Calculated properties

At the r2SCAN+rVV10 level, BiIn2Se4 (space group Imma, No. 74) shows a magnetic moment of 0.00 μB per atom.
According to G₀W₀@r2SCAN, In4SbS8 (space group F-43m, No. 216) has a G0W0 band narrowing at the Fermi level (r2SCAN starting point) of -21 %, an occupied band width W_occ (G0W0 starting from r²SCAN) of 5.06 eV and a G0W0 quasiparticle weight at the Fermi level (r2SCAN starting point) of 0.647.
According to HSE, As2P3Se9 (space group P21/c) has a theoretical lowest direct bandgap of 2.25 eV.
According to r²SCAN, the (101) surface of ThIr2Ge2 (space group P4/nmm) has a WF of 3.59 eV.
According to HSE06, on the structure from r2SCAN, pyrochlore Gd2Ti2O7 has an optical dielectric constant ε∞ calculated with HSE06 of 4.99.
According to PBEsol+U, on the structure from r2SCAN+U, of the electrons alone, at long wavelengths, fingerite (Cu11V6O26) has a birefringence magnitude of 0.174 and an index of refraction of 2.395.
At the r2SCAN+rVV10 level, Ag2In2TeSe3 (space group C2) shows a ρ_calc of 5.80 g cm⁻³, an E_compound − E_competing phases of 8 meV atom⁻¹ and a cohesive energy (E_coh) of 3.23 eV/atom.
According to r2SCAN, for the best-conducting or the mean polarisation, TiTa (space group P21/m, No. 11) (remark: above a zero of ε1 at 2.67 eV that is too damped to count) has a lowest plasmon excitation energy (polarization-averaged or polarized along the best-conducting direction) of 19.97 eV.
At the r²SCAN level, AgMg2AlTe4 (space group Pmn21, No. 31) shows a ρ_calc of 4.46 g cm⁻³ and a cohesive energy (E_coh) of 3.11 eV/atom.
At the r2SCAN+rVV10 level, La2In3Bi3 (space group Pmmm) shows an intermediate-to-maximum principal plasma frequency ratio of 0.87, a planar-surface αs of 28 %, a daylight transmittance at a film thickness of 10 nm of 25 %, a Q_LSP (−ε′/ε″) at 633 nm of 0.72, an optical reflectance for 633 nm light of 69 % and a polarization-dependent reflectance difference (633 nm) of 8 points.
At the r²SCAN level, the (001) surface plane of CaSc2O4 (space group Pnma, No. 62) shows an ionisation energy of 5.98 eV.
When SmCu3Fe4O12 (Im-3) is measured, the volume is 9.88 Å³/atom (300 K, diffraction). At the r2SCAN+U level, SmCu3Fe4O12 (space group Im-3, No. 204) shows a volume of 10.1 A^3/atom.
At the r2SCAN+rVV10 level, MgGa2S4 (space group I-4, No. 82) shows a magnetic moment of 0.00 μB per atom.
According to DD-r2SCANH with spin-orbit coupling, antiperovskite Mg3AsN (space group Pm-3m, No. 221) has a DD-r²SCANH Eg(min. direct) − Eg(fundamental) of 0.00 eV.
At the derived from displacements and Berry phases for the dielectric response (r2SCAN+U) level, Ca2Mn(OH)6 (space group P21/c, No. 14) shows a lowest IR-active phonon frequency of 113 cm^-1.
According to r²SCAN, CoPd2F9 (space group P-3, No. 147) (temperature: 300) (remark: without scattering by spins) has a highest principal lattice thermal conductivity (LTC) at 300 K from an r2SCAN phonon BTE calculation of 10.81 W m⁻¹ K⁻¹, an isotopically pure average lattice thermal conductivity at 300 K (r2SCAN, BTE) of 8.57 W m⁻¹ K⁻¹, a κ_lat along the a axis at 300 K from the phonon Boltzmann equation in r2SCAN of 7.39 W m⁻¹ K⁻¹, a b-axis κl at T = 300 K obtained by solving the BTE with the r²SCAN functional of 7.39 W m⁻¹ K⁻¹ and a lattice thermal conductivity along [001] at 300 K obtained by solving the BTE with r2SCAN force constants of 10.81 W m⁻¹ K⁻¹.